{"compound": "MnV2O4", "space_group": "Fd-3m", "method": "PBE+U", "isotropic shear modulus [GPa]": 55.5, "isotropic Young's modulus [GPa]": 149, "isotropic Poisson's ratio": 0.343, "elastic constant C11 [GPa]": 231, "elastic constant C12 [GPa]": 109, "elastic constant C13 [GPa]": 133}
{"compound": "MgCu2-type Ni2Sc", "method": "PBE0", "volume [Å³ per atom]": 13.4, "lab value": "volume 13.84 Å³/atom (diffraction)"}
{"compound": "HoPt2", "space_group": "Fd-3m", "method": "PET-OMat (a learned potential that was trained on PBE), at its own relaxed structure and not DFT's", "volume [Å³ per atom]": 18.8, "lab value": "volume 18.23 Å³/atom (diffraction)"}
{"compound": "B2 CdTm", "method": "revPBE+D3", "volume [Å³ per atom]": 24.0, "lab value": "volume 24.21 Å³/atom (diffraction)"}
{"compound": "InBa2SbSe5", "space_group": "Cmc21", "method": "PBE0", "volume [Å³ per atom]": 30.4, "lab value": "volume 29.56 Å³/atom (153 K, diffraction)"}
{"compound": "gadolinium gallium garnet", "space_group": "Ia-3d", "method": "HSE06+D3", "Debye temperature [K]": 518, "lab value": "Debye temperature 520 K"}
{"compound": "V2ZnBa2O8", "space_group": "P21/c", "method": "HSE06+D3", "computed band gap [eV]": 5.29}
{"compound": "Ba6BiB3S12", "space_group": "P21/c", "method": "DFT-r2SCAN", "cohesive energy [eV per atom]": 4.75}
{"compound": "helvite (Mn4Be3Si3O12S)", "method": "optB86b-vdW", "isotropic shear modulus [GPa]": 41.9, "isotropic Young's modulus [GPa]": 112, "isotropic Poisson's ratio": 0.339, "elastic constant C11 [GPa]": 158, "elastic constant C12 [GPa]": 95.0, "elastic constant C13 [GPa]": 95.0}
{"compound": "uranium trialuminide", "space_group": "Pm-3m", "method": "LAK", "spin moment of U [μB]": 2.39}
{"compound": "Cu2Cs3I5", "space_group": "Pnma", "system": "on the r2SCAN+rVV10 structure", "method": "HISS", "computed band gap [eV]": 4.33, "lab value": "optical gap 4.1 eV (300 K, lowest peak of the photoluminescence excitation spectrum)"}
{"compound": "Au2Ho", "space_group": "I4/mmm", "method": "r2SCAN0", "energy of formation [eV per atom]": -0.96}
{"compound": "K2PdSe10", "space_group": "Pbam", "method": "PBE+D3", "lattice constant a [Å]": 8.183, "lattice constant b [Å]": 16.247, "lattice constant c [Å]": 10.988}
{"compound": "cobalt diphosphide", "space_group": "P21/c", "method": "HSEsol", "energy of formation [eV per atom]": -0.54}
{"compound": "chalcopyrite CdSnP2", "space_group": "I-42d", "method": "LAK", "volume [Å³ per atom]": 26.7}
{"compound": "zircon-type scandium phosphate", "method": "optB86b-vdW", "remark": "without LO-TO splitting", "top optical phonon [cm⁻¹]": 1048}